DFT results

1. AlTaO4 [I-4m2]: MACE-MPA-0 (machine-learned potential) volume per atom 11.8 Å^3/atom; vs measured: AlTaO4 (C2/m): volume = 11.73 Å³/atom (diffraction)
2. hexagonal Gd2O2S: PBE maximum site-projected spin moment 6.772 μB; vs measured: ordered moment = 6.78 μB (powder, for Gd, 1.8 K, magnetisation plateau above 12 T)
3. SrPbZr2O6 [P4/mmm, no. 123]: PBE (remark: doubtful) electron band mass 0.83 m_e
4. HfTi2SiO8 [Pm, no. 6], +3% uniaxial strain along [010]: PBEsol electron band mass 1.20 m_e
5. CoCu2Al [P3m1, no. 156], at 10 GPa: EAM (force field) volume per atom 11.6 Å^3/atom
6. Sc3LaB [Pm-3m, no. 221]: MACE-MPA-0 (machine-learned potential) (remark: without LO-TO splitting) highest Γ-point phonon frequency 225 cm^-1
7. VFe [Cmmm, no. 65], on the lattice of MoFe: PBE+rVV10L magnetic moment 0.00 μB/atom; vs measured: unstrained VFe (Pm-3m): saturation moment per atom = 0.41 μB (saturation magnetisation)
8. AlNbO4 [Pbcn], +2.4% biaxial strain in the (001) plane, other dimensions held: PBEsol hole conductivity effective mass (directional harmonic mean) 1.491 m_e, strain energy 18.91 meV atom⁻¹, mean in-plane normal stress in the tension-positive convention 11.95 GPa